DFT results

crystal  space group  system  functional  remark  result  measured
W2S3Se  #6  2D sheet, 2 layers thick  LDA  -  mean electron mass 0.27 m_e  -
PtVSi (10-10)  #194  film thickness 10.9 Å  PBEsol  -  net moment 0.06 μB/atom  -
anti-Th3P4-type La4Sb3  -  neutral vacancy on the Sb sublattice, calculated in a cell of 28 atoms  PBE  -  mean outward shift of the defect site's first shell of neighbours 0.044 Å; largest shift of a host atom 0.093 Å  -
Co3Sn2S2  R-3m  -  PBE  -  largest spin moment on one atom 0.357 μB  ordered moment = 0.28 μB (rhombohedral shandite, single crystal, for Co, 8 K, elastic neutron scattering)
In  Im-3m  (111) surface, 10.7 Å film  PBEsol  -  density of states within about 0.2 eV of the Fermi level 0.521 states/eV per atom  -
NbWSe2Te2  #156  -  PBE+D3(BJ)  -  density of states within about 0.4 eV of the Fermi level 0.468 states/eV per atom  -
gallium(II) sulfide  -  2D sheet  HSE06@PBE  -  ionization energy 6.77 eV  -
KLiTa2O6  #146  neutral Li antisite on the Ta site (site 1 of 2), calculated in a cell of 30 atoms  PBE  doubtful: the moment doesn't fit the electron count, so bands are partly filled on this k-mesh  calculated widest gap near the Fermi level 1.929 eV; calculated gap between filled and empty levels 0.000 eV  -